Simulation summary

[BLYP] wurtzite-derived beta-CuGaO₂(100) slab, d_slab = 8.0 Å (remark: doubtful: it includes the strain energy of another functional's geometry): E_surf = 0.67 J/m²
[GGA-PBE] silver copper iodide (AgCuI₂) [P3m1], (11-20) face, d_slab = 10.8 Å: IP = 5.02 eV
[WC] rock-salt LuBi(001) slab [Fm-3m], d_slab = 15.3 Å: computed electronic band gap = 0.00 eV [experiment: bulk LuBi (Fm-3m): band gap = 0 eV (metallic, no gap)]
[GGA-PBEsol] rutile VO2 [P42/mnm]: magnetic moment = 0.33 μB/atom